First-principles data

PBEsol predicts that Cu2SnS3 (Imm2) (at 3 GPa) has a volume of 18.9 Å³ per atom. Experimentally, Cu2SnS3 (Cc) at ambient pressure has a volume of 20.06 Å³/atom (293 K, diffraction).